Simulation summary

As measured, RbCdGeAs2 (P-1) has a volume of 27.30 Å³/atom (173 K, diffraction).
Q: What does r²SCAN give for RbCdGeAs2 in P-1?
A: The mean atomic volume is 28 Å^3/atom.

Task: estimate the r²SCAN result for EuBeSiO4 in P6_3, no. 173.
Answer: D_calc 5.02 g/cm³, energy relative to the most stable decomposition products 7 meV atom⁻¹ and cohesion energy 6.28 eV/atom